Q: What does PET-OMat-S (machine-learned potential) give for Ba2Co2F2OS2 (I4/mmm) (remark: without LO-TO splitting)?
A: The top optical phonon is 384 cm⁻¹.

Experiment gives unstrained O2Ti (rutile, P42/mnm) a highest zone-centre phonon of 826 cm⁻¹ (B2g, highest Raman-active mode).
Q: What does PBEsol give for rutile (O2Ti) (+1% strain applied along the [100] axis) (remark: without LO-TO splitting)?
A: The top optical phonon is 790 cm⁻¹.

Task: estimate the MACE-MPA-0 (machine-learned potential) result for BIn2LaO6 (R32) (remark: without LO-TO splitting).
Answer: top optical phonon 982 cm⁻¹

Q: What does PET-OMat-S (machine-learned potential) give for Co2FeS4 (C2/m) (remark: without LO-TO splitting)?
A: The top optical phonon is 376 cm⁻¹.

Task: estimate the PET-OMAD-S (machine-learned potential) result for B2NP (R3m) (+0.75% biaxial strain in the (0001) plane) (remark: without LO-TO splitting).
Answer: top optical phonon 992 cm⁻¹

Q: What does PET-OMat-S (machine-learned potential) give for Pb2Si4CGe5 (P3m1) (remark: without LO-TO splitting)?
A: The top optical phonon is 520 cm⁻¹.

Q: What does PBEsol give for AlMoRu2 (Fm-3m) (remark: without LO-TO splitting)?
A: The top optical phonon is 319 cm⁻¹.

Task: estimate the SevenNet-0 (machine-learned potential) result for Ge3PdRu3Si (Pm) (remark: without LO-TO splitting).
Answer: top optical phonon 301 cm⁻¹

Task: estimate the r2SCAN result for PdTh2 (I4/mcm) (remark: without LO-TO splitting).
Answer: top optical phonon 134 cm⁻¹

Q: What does PBEsol give for WMoO6 (P4cc) (-2.4% biaxial strain in the (001) plane) (remark: without LO-TO splitting)?
A: The top optical phonon is 1039 cm⁻¹.

Measurements on unstrained CdO (rocksalt, Fm-3m) find a highest zone-centre phonon of 262 cm⁻¹ (infrared measurements).
Q: What does PBE give for CdO (Fm-3m) (+1.6% strain applied along the [110] axis) (remark: without LO-TO splitting)?
A: The top optical phonon is 251 cm⁻¹.

Q: What does SevenNet-l3i5 (machine-learned potential) give for PbAl2HfO6 (I-42m) (remark: without LO-TO splitting)?
A: The top optical phonon is 712 cm⁻¹.